[DD-RSH-CAM with spin-orbit coupling] RbAgZrSeS2 (space group Pnma): calculated band gap = 1.6 eV
[HSE06] MgB₇ (space group Cmmm, #65): calculated band gap = 0.7 eV [lab value: MgB7 (Imma): band gap = 1.9 eV (single crystal, UV-vis spectroscopy)]
[r2SCAN] Sr4In2N (space group I41/amd): calculated band gap = 0.0 eV
[r2SCAN+rVV10] BaSiF₆ (space group R3̄m, #166): calculated band gap = 8.8 eV
[HSE06] SmYV₂O₆ (space group P2₁/m, #11) (remark: 4f levels left out): calculated band gap = 2.5 eV
[HSE06] La₂YMgO₅Cl (space group P2₁/c, #14): calculated band gap = 5.2 eV
[PBEsol] Al₃Si₁₁C₁₀N₄ (space group P4̄m2, #115): calculated band gap = 0.0 eV
[HSE06] NaTl₃Cr₂V₂Cl₁₂ (space group P1, #1): calculated band gap = 3.1 eV
[r2SCANh] AgBi₈Sc₇(BO₃)₁₆ (space group P1̄, #2): calculated band gap = 1.5 eV
[r2SCAN+rVV10] NaSr4GaAs2Te3 (space group C2/c): calculated band gap = 1.6 eV
[r2SCAN] orthorhombic Ca₂Ge: calculated band gap = 0.6 eV
[r2SCAN+U] K₃ZnW₂O₉ (space group Cmme, #67): calculated band gap = 1.7 eV
[G0W0 with spin-orbit coupling] Sr6Bi3O (space group Fmm2): calculated band gap = 0.8 eV
[B3LYP] SrCu2O2 (space group I41/amd): calculated band gap = 3.7 eV [lab value: band gap = 3.3 eV (298 K)]
[r2SCAN+rVV10] Li₂TaNbO₄ (space group Pmma, #51): calculated band gap = 1.9 eV
[DD-r2SCANH with spin-orbit coupling] TaAsO₄ (space group P2₁/c, #14): calculated band gap = 5.2 eV
[DD-RSH-CAM with spin-orbit coupling] Sr₂CaCd₂As₂Se₂ (space group R3̄m, #166): calculated band gap = 1.9 eV
[r2SCAN] CdGaAlGeP₄ (space group I4̄, #82): calculated band gap = 1.1 eV
[HSE06] Ga₁₄TcSiN₁₆ (space group Cm, #8): calculated band gap = 1.3 eV
[B3LYP] Cu2SiO3 (space group Cmc21): calculated band gap = 3.2 eV
[an optimally tuned hybrid] cubic antiperovskite Na₃OCl: calculated band gap = 5.2 eV
[r2SCAN+rVV10] Cs₄AsF₃ (space group Cmcm, #63): calculated band gap = 0.0 eV
[HSE06] NaSnN (space group P6₃mc, #186): calculated band gap = 1.8 eV
[HSE06] Zn₂BeS₃ (space group Cc, #9): calculated band gap = 4.2 eV